DFT results

r2SCAN gives SrCa (space group Pm-3m) a volume of 49.7 Å³ per atom.
MACE-MPA-0 (machine-learned potential) gives rock salt SeTb (space group #225) a volume of 24.2 Å³ per atom. When it is measured, the volume is 23.65 Å³/atom (diffraction).
PBE+D3(BJ) predicts that monoclinic Sb4Se3Te3 (space group #6) has a volume of 28.9 Å³ per atom.
PET-MAD-S 1.6+D3(BJ) (machine-learned potential) gives tetragonal AlAs4GaIn2 (space group #111) a volume of 25.1 Å³ per atom.
PBEsol gives orthorhombic AgAu2 (space group #71) a volume of 16.8 Å³ per atom.
PBEsol gives LiNbO3-type LiOsO3 (space group R3c) a volume of 9.7 Å³ per atom.
LDA gives trigonal Hg2SeTe (space group #156) a volume of 30.9 Å³ per atom.
SevenNet-l3i5 (machine-learned potential) gives orthorhombic PtSn4 (space group #68) a volume of 24.8 Å³ per atom. Experiment gives it a volume of 23.39 Å³/atom (diffraction).
PET-OMat-S (machine-learned potential) predicts that PdPtNi2Ge2Si2 (space group Pm) has a volume of 14.5 Å³ per atom.
EAM (force field) predicts that cubic Ni (space group #229) has a volume of 11.1 Å³ per atom. Measurements on Ni (Fm-3m) find a volume of 10.94 Å³/atom (diffraction).
PET-OMAD-S (machine-learned potential) gives tetragonal HfSe4Zr (space group #119) a volume of 24.9 Å³ per atom.
PET-OMat-S (machine-learned potential) predicts that orthorhombic Cd2S4TeZn3 (space group #44) has a volume of 24.2 Å³ per atom.
r2SCAN+rVV10 predicts that tetragonal CSi5 (space group #119) has a volume of 16.4 Å³ per atom.
rev-vdW-DF2 gives trigonal CoI2 (space group #164) a volume of 26.7 Å³ per atom.
PET-OMat-S+D3(BJ) (machine-learned potential) gives monoclinic AsBiS6Sb2 (space group #8) a volume of 23.6 Å³ per atom.
PBE gives trigonal Au5Mo (space group #164) a volume of 17.6 Å³ per atom.